Computed values

crystal & symmetry & case & expt. & functional & result \\
\hline
BP & P6$_3$/mmc, No. 194 & - & BP (sphalerite, F-43m): density = 2.9 g/cm³ (low-temperature form) & rev-vdW-DF2 & unit-cell edge length a 3.212 angstrom; cell parameter along the c axis 7.143 angstrom; ρ 2.174 g/cm3; mean NN distance 1.855 angstrom; average interlayer spacing 3.572 angstrom \\
CuNaSe & Cmme, No. 67 & (110) biaxial strain, ε$_∥$ = +0.8% & - & DFT-PBE & unit-cell edge length a 5.759 angstrom; b lattice parameter 5.853 angstrom; cell parameter along the c axis 6.953 angstrom \\
N$_4$NbTaZr$_2$ & Pmm2, No. 25 & titanium at the niobium position (TiNb), substituted fraction x = 1/4 & - & DFT (r2SCAN) & unit-cell edge length a 3.066 angstrom; b lattice parameter 5.504 angstrom; cell parameter along the c axis 5.329 angstrom; mean dopant–neighbour distance over the 6 closest atoms 2.204 angstrom; change in average atomic volume -0.508 % \\
CoPd & Pmmn, No. 59 & - & - & DFT-PBEsol & unit-cell edge length a 2.640 angstrom; b lattice parameter 3.546 angstrom; cell parameter along the c axis 5.420 angstrom; ρ 10.82 g/cm3; mean NN distance 2.500 angstrom; shortest nearest-neighbor distance 2.490 angstrom \\
γ-Ge3N4 & Fd-3m & Sc substituting for Ge (6-fold site), 1 in 12 & - & DFT-PBEsol & unit-cell edge length a 8.304 angstrom; mean dopant–neighbour distance over the 6 closest atoms 2.119 angstrom; change in average atomic volume 2.053 % \\
Al$_2$As$_5$GaIn$_2$ & R3m, No. 160 & - & - & DFT-PBEsol & unit-cell edge length a 4.129 angstrom; cell parameter along the c axis 50.66 angstrom; ρ 4.849 g/cm3; mean NN distance 2.499 angstrom; shortest nearest-neighbor distance 2.449 angstrom \\
InBi & P4/nmm & Pb substituting for In, 1 in 16 & - & DFT-PBE & unit-cell edge length a 5.006 angstrom; cell parameter along the c axis 5.004 angstrom; mean dopant–neighbour distance over the 8 closest atoms 3.405 angstrom; change in average atomic volume 0.485 % \\
CoMgO$_2$ & Pc, No. 7 & - & - & DFT-PBEsol & unit-cell edge length a 3.188 angstrom; b lattice parameter 5.454 angstrom; cell parameter along the c axis 6.345 angstrom \\
ordered Sn$_{0.125}$Si$_{0.875}$ & Pm, No. 6 & - & - & DFT-PBEsol & unit-cell edge length a 6.481 angstrom; b lattice parameter 3.912 angstrom; cell parameter along the c axis 6.803 angstrom; ρ 3.035 g/cm3; mean NN distance 2.374 angstrom; mean nearest-neighbour (NN) distance of tin for a coordination number of 4 2.537 angstrom \\
CaLi$_2$ & I4$_1$/amd, No. 141 & lanthanum at the calcium position (LaCa), substituted fraction x = 1/8 & - & DFT-PBEsol & unit-cell edge length a 6.083 angstrom; cell parameter along the c axis 8.747 angstrom; mean dopant–neighbour distance over the 16 closest atoms 3.613 angstrom; change in average atomic volume -0.909 % \\
CSTl$_2$V & P$\bar{6}$m2, No. 187 & - & - & DFT-PBEsol & unit-cell edge length a 3.466 angstrom; cell parameter along the c axis 9.319 angstrom \\
Ni$_2$Pt & P$\bar{3}$m1, No. 164 & - & - & DFT-PBEsol & unit-cell edge length a 2.629 angstrom; cell parameter along the c axis 6.154 angstrom; ρ 14.08 g/cm3; mean NN distance 2.485 angstrom; shortest nearest-neighbor distance 2.418 angstrom \\
GaAl2Sb2As & Imm2 & - & - & DFT (r2SCAN) & unit-cell edge length a 4.255 angstrom; b lattice parameter 12.74 angstrom; cell parameter along the c axis 5.996 angstrom; ρ 4.518 g/cm3; mean NN distance 2.536 angstrom; shortest nearest-neighbor distance 2.462 angstrom \\
ordered GaSe$_{0.25}$S$_{0.75}$ & P3m1, No. 156 & - & - & PBE+D3(BJ) & unit-cell edge length a 3.652 angstrom; cell parameter along the c axis 15.67 angstrom \\
ordered Hf$_{0.75}$Ti$_{0.25}$N & P$\bar{1}$, No. 2 & zirconium at the hafnium position (ZrHf) (site 2 of 2), biaxially strained by +1.5% in the (010) plane ({110} in cubic notation), substituted fraction 1/12 & - & DFT-PBE & unit-cell edge length a 3.149 angstrom; b lattice parameter 5.555 angstrom; cell parameter along the c axis 5.588 angstrom; mean dopant–neighbour distance over the 6 closest atoms 2.287 angstrom; change in average atomic volume 0.135 % \\
PbSSnTe & R3m, No. 160 & gallium at the lead position (GaPb), substituted fraction x = 1/7 & - & DFT-PBE & unit-cell edge length a 4.366 angstrom; cell parameter along the c axis 21.50 angstrom; mean dopant–neighbour distance over the 3 closest atoms 2.919 angstrom; change in average atomic volume -3.577 % \\
ZrGa3 & I4/mmm & - & a = 3.971, c = 8.729 Å (diffraction) & DFT-PBE & unit-cell edge length a 3.916 angstrom; cell parameter along the c axis 9.174 angstrom; ρ 7.090 g/cm3; mean NN distance 2.769 angstrom; shortest nearest-neighbor distance 2.769 angstrom \\
GeMgS$_4$Zn & Imma, No. 74 & - & - & DFT (r2SCAN) & unit-cell edge length a 7.308 angstrom; b lattice parameter 7.329 angstrom; cell parameter along the c axis 10.26 angstrom; ρ 3.513 g/cm3; mean NN distance 2.413 angstrom; mean nearest-neighbour (NN) distance of germanium for a coordination number of 6 2.441 angstrom \\
zincblende AlP & - & - & a = 5.46 Å (300 K) & DFT (LDA) & unit-cell edge length a 5.437 angstrom \\
Sb2SeTe2 & Pm & - & - & PBE+D3(BJ) & unit-cell edge length a 7.257 angstrom; b lattice parameter 4.192 angstrom; cell parameter along the c axis 10.06 angstrom; ρ 6.457 g/cm3; mean NN distance 2.946 angstrom; conventional unit cell angle β 103.9 deg \\
21R-CSi & - & gallium at the silicon position (GaSi) (site 1 of 7), 4.76% Ga doping & - & DFT-PBEsol & unit-cell edge length a 3.089 angstrom; cell parameter along the c axis 53.09 angstrom; mean dopant–neighbour distance over the 4 closest atoms 1.999 angstrom; change in average atomic volume 0.894 % \\
ordered GeS$_{0.25}$Te$_{0.75}$ & Pm, No. 6 & indium at the germanium position (InGe) (site 3 of 4), 6.25% indium, +4.5% biaxial epitaxial strain on (010), i.e. {11-20} referred to the hexagonal parent cell & - & rev-vdW-DF2 & unit-cell edge length a 4.498 angstrom; b lattice parameter 4.043 angstrom; cell parameter along the c axis 12.44 angstrom; avg. dopant–NN distance 2.720 angstrom; change in average atomic volume 0.058 % \\
monteponite (CdO) & - & phosphorus at the oxygen position (PO), substituted fraction x = 1/16 & - & DFT-PBE & unit-cell edge length a 4.835 angstrom; mean dopant–neighbour distance over the 6 closest atoms 2.554 angstrom; change in average atomic volume 3.316 % \\
Cu2Al3 & R-3m & - & - & DFT-PBE & unit-cell edge length a 2.834 angstrom; cell parameter along the c axis 31.01 angstrom; ρ 4.803 g/cm3; mean NN distance 2.587 angstrom; shortest nearest-neighbor distance 2.583 angstrom \\